DFT results

formula; space group; system; measured; functional; remark; result
Ti2HgC2; P4mm; -0.75% uniaxial strain along [110]; -; PBE; -; atomic volume 17.1 Å³/atom
Zn₂SeTe; P3m1; -; -; MACE-MPA-0 (machine-learned potential); -; "second-order elastic constant C44 18.31 GPa; ν (Hill average) 0.306; longitudinal wave velocity of the polycrystalline aggregate 3.847 km/s; polycrystalline transverse sound velocity 2.035 km/s; Debye temperature ΘD from the average sound velocity 226.5 K"
ZrTi₅; P6̄m2; -; -; EAM (force field); -; atomic volume 18.8 Å³/atom
Ti₃Co₃Si₂Ge; P6̄; ε_biax = +1% in the (0001) plane; -; PBE; -; strain along the (0001) plane normal -1.055 %
BaCaTi₂O₆; Fm3̄m; ε_biax = -2.4% in the (001) plane; -; PBEsol; -; "ΔE vs. the undeformed cell 18.13 meV/atom; ⟨σ∥⟩ (tension positive) -10.26 GPa"
NiAs-type PtSn; P63/mmc; -1% uniaxial strain along [0001]; unstrained PtSn (B8_1, P63/mmc): band gap = 0 eV (a metal, no gap); r2SCAN; -; calculated energy gap 0.00 eV
Fe₆PtNi; P4/mmm; ε_biax = +2% in the (001) plane; -; PBEsol; -; "density of states within about 0.2 eV of the Fermi energy 0.990 states/eV per atom; electron spin polarization in an energy window around EF -62.11 %; largest single-site spin moment (m_max) 2.704 μ_B"
W₂SSe₃; -; free-standing 2D crystal, in-plane uniaxial ε = +2%, ⊥ shortest lattice translation; -; PW91; doubtful; electron affinity (EA) 3.71 eV
stage-1 rubidium graphite; -; -1.2% [010] uniaxial strain; -; PET-OMAD-S (machine-learned potential); -; "ΔE vs. the undeformed cell 3.461 meV/atom; longitudinal stress in uniaxial tension (+) or compression (−) -7.003 GPa"
KInOS; Pmm2; -; -; PBE; -; atomic volume 24.7 Å³/atom
W3MoGeSi7; Amm2; -; -; PET-OMat-S (machine-learned potential); -; "arithmetic mean of the Voigt and Reuss shear moduli 152.7 GPa; modulus of elasticity (Hill average) 367.2 GPa; ν (Hill average) 0.202; longitudinal wave velocity of the polycrystalline aggregate 6.687 km/s; polycrystalline transverse sound velocity 4.086 km/s; Debye temperature ΘD from the average sound velocity 559.1 K"
Pb2TiTaO6; P4/mmm; -; -; SevenNet-l3i5 (machine-learned potential); -; atomic volume 13.2 Å³/atom
Au5Bi; R32; -; -; PW91; -; formation energy per atom 0.08 eV/atom
In₂Ga₃N₅; R3m; -; -; MACE-MPA-0 (machine-learned potential); -; formation energy per atom -0.22 eV/atom
In3Al2P3As2; Cm; +1.5% biaxial strain in the (001) plane, other dimensions held; -; PBEsol; -; "hole effective mass (harmonic mean over directions) 0.159 m_0; ΔE vs. the undeformed cell 5.200 meV/atom; ⟨σ∥⟩ (tension positive) 2.250 GPa"
yttrium (Y); Im3̄m; under 6 GPa pressure; -; AM05+SOC; -; "density of states within about 0.2 eV of the Fermi energy 2.247 states/eV per atom; mean carrier speed at the Fermi energy 2.936 10⁵ m/s"
TlCuO; P4₃22; -; -; r2SCAN; -; electron effective mass m* 0.40 m_0
TiGeO₄; Cmmm; ε_biax = -2% in the (100) plane; -; rigid-ion Morse (force field); -; atomic volume 9.6 Å³/atom
FePd₃Ni₃Al; P4̄m2; -; -; PBE; -; magnetic moment per atom 0.64 μB/atom
RuSb4; P21/c; -; -; PBE; without LO-TO splitting; highest Γ-point phonon frequency 191 cm⁻¹
Hf₂TiN₃; I4/mmm; -; -; RPBE; doubtful: it includes the strain energy of another functional's geometry; formation energy per atom -1.53 eV/atom
W₄Se₇Te; P3m1; ε_biax = -1.5% in the (0001) plane; -; PBE0@PBE; -; calculated smallest direct gap 2.401 eV
Sr₂SnZrO₆; Amm2; -; -; PBE; -; formation energy per atom -2.74 eV/atom
HfZr₂TiO₈; P2; -; -; GLLB-SC; doubtful; hole effective mass (harmonic mean over directions) 3.905 m_0
In₃La₃TlGa₂; P6̄; -; -; PBE; -; density of states within about 0.2 eV of the Fermi energy 0.612 states/eV per atom
Sr₃P₂As₄Cl₄; P3m1; -; -; optB88-vdW; doubtful; density of states within about 0.4 eV of the Fermi energy 0.438 states/eV per atom
carbon dioxide (CO₂); C2/c; -; -; PBEsol+D3; -; formation energy per atom -1.03 eV/atom
TaNbCN; P3m1; -; -; PBEsol; -; atomic volume 13.3 Å³/atom
MoTiCr2N4; P2/m; -; -; PBE; -; magnetic moment per atom 0.50 μB/atom
orthorhombic perovskite cadmium metastannate; -; +2.25% [010] uniaxial strain; unstrained CdSnO3 (Pnma): optical gap = 3.0 eV (at an unstated temperature); r2SCAN; -; calculated smallest direct gap 1.481 eV
HgTiO3; R-3c; -2% uniaxial strain along [1-100]; -; PBE; -; hole effective mass (harmonic mean over directions) 3.635 m_0
antifluorite dilithium sulfide; -; -; bulk modulus = 52 GPa; r²SCAN+D3(BJ); -; bulk modulus B 44 GPa